Computed values

DFT-PBE run on TaAg3 intermetallic (Pm-3m), uniaxially strained by +1.5% along [111] finished: volume = 18.1 Å³ per atom
MACE-MPA-0 (machine-learned potential) run on calcium bismuth iodide (CaBiI) (Fmmm), 6 GPa (remark: doubtful: it relaxed to a cell whose proportions differ from the given one's by over 8%) finished: volume = 30.0 Å³ per atom
DFT-PBEsol run on AgHgAsS3 (Cc), -1.5% biaxial strain in the (001) plane finished: volume = 21.2 Å³ per atom [experiment: unstrained AgHgAsS3 (Cc): volume = 21.86 Å³/atom (diffraction)]
MACE-MPA-0 (machine-learned potential) run on SnCSi2O8 (Immm) finished: volume = 9.2 Å³ per atom
PBE+D3 run on gamma-CuI finished: volume = 28.0 Å³ per atom [experiment: volume = 29.08 Å³/atom (diffraction)]
DFT-PBEsol run on chromium titanium niobium nitride (CrTiNbN3) (P-3m1) finished: volume = 9.4 Å³ per atom
revPBE run on fluorite-type Sn2Pt finished: volume = 23.7 Å³ per atom [experiment: volume = 22.25 Å³/atom (diffraction)]
DFT-r2SCAN run on TiGeSiO6 (P2) finished: volume = 16.6 Å³ per atom
PET-OMat-S+D3(BJ) (machine-learned potential) run on Sc4InN5 (I4/m), -1.6% biaxial strain in the (100) plane finished: volume = 11.3 Å³ per atom
MACE-MPA-0 (machine-learned potential) run on Y2PCl3 (P4/mmm), -1.5% biaxial strain parallel to (100) finished: volume = 27.0 Å³ per atom
PBE+D3(BJ) run on tantalum molybdenum sulfide (TaMoS4) (Pm), -1.2% biaxial strain parallel to (001) finished: volume = 17.4 Å³ per atom
Stillinger-Weber (force field) run on ordered Cd0.375Zn0.625S0.625Se0.375 (Cm), uniaxially strained by -0.8% along [010] finished: volume = 22.6 Å³ per atom
LAK run on ordered Sn0.5Si0.5O2 (P-421m) finished: volume = 9.9 Å³ per atom
MACE-MPA-0 (machine-learned potential) run on Ti12Pb2TlSn (P-6m2) finished: volume = 18.4 Å³ per atom
DFT-PBE run on Ga2AlSb2As (P3m1) finished: volume = 27.9 Å³ per atom
DFT-PBEsol run on lead titanium tin oxide (Pb3Ti2SnO9) (Pm), -2% biaxial strain parallel to (001) finished: volume = 12.6 Å³ per atom
MACE-MPA-0 (machine-learned potential) run on ordered In0.5Ga0.5P (P3m1), +0.8% biaxial strain parallel to (0001) finished: volume = 24.1 Å³ per atom
CHGNet 0.3.0+D3(BJ) (machine-learned potential) run on defect chalcopyrite Ga2HgSe4 (I-4), uniaxially strained by +0.75% along [001] finished: volume = 25.4 Å³ per atom
DFT-PBEsol run on Ag3La3Si2Ge (P-6), +0.5% biaxial strain parallel to (0001) finished: volume = 22.2 Å³ per atom
SevenNet-l3i5 (machine-learned potential) run on ordered TaW0.5Mo1.5 (Amm2) finished: volume = 16.7 Å³ per atom
PET-MAD-S 1.6 (machine-learned potential) run on hafnium nitride (HfN) (P63/mmc), -2% biaxial strain parallel to (0001) finished: volume = 11.1 Å³ per atom [experiment: unstrained HfN (Fm-3m): volume = 11.53 Å³/atom (diffraction)]
DFT-r2SCAN run on copper silver oxide (CuAg7O4) (R-3m) finished: volume = 17.1 Å³ per atom
r²SCAN+rVV10 run on ordered W0.5Mo0.5Se0.25Te1.75 (Pm) finished: volume = 25.5 Å³ per atom
PBE+D3(BJ) run on Al2SeS (R3m), R3m order with 33% unlike pairs finished: volume = 22.9 Å³ per atom
DFT-PBEsol run on ZrHfN2 (P4/mmm) finished: volume = 11.6 Å³ per atom
PBEsol+D3(BJ) run on CaSi6N8 (Imm2) finished: volume = 11.5 Å³ per atom
DFT-PBEsol run on SrBi3 (Pm-3m) (remark: doubtful) finished: volume = 31.0 Å³ per atom
DFT-PBE run on alpha-Sn (Fd-3m) finished: volume = 36.5 Å³ per atom [experiment: volume = 34.19 Å³/atom (diffraction)]
MACE-MPA-0 (machine-learned potential) run on cadmium manganese telluride (CdMn3Te4) (P-3m1), 3 GPa finished: volume = 23.7 Å³ per atom
DFT-r2SCAN run on niobium tungsten oxide (Nb3WO8) (P2/m), -2% biaxial strain parallel to (001) finished: volume = 11.4 Å³ per atom
CHGNet 0.3.0 (machine-learned potential) run on GaB2P3 (Cmc21), -1.2% biaxial strain parallel to (100) finished: volume = 14.3 Å³ per atom
DFT-PBE run on nickel gallium selenide (NiGa2Se4) (I-42m), +1% biaxial strain parallel to (001) finished: volume = 24.6 Å³ per atom